Crystal & Space group & Case & Functional & a [Å] & Cell parameter along the c axis [Å] & D$_{calc}$ [g/cc] & Average nearest-neighbour interatomic distance [Å] & min. Ni–1NN distance [Å] & Maximum first-shell bond length around nickel [Å] & experiment \\
\hline
hexagonal SrNiO3 & P63/mmc & at 3 GPa & HSE06 & 5.337 & 4.705 & 5.561 & 2.010 & 1.845 & 1.845 & SrNiO3 (P63/mmc) at ambient pressure: a = 5.355, c = 4.86 Å \\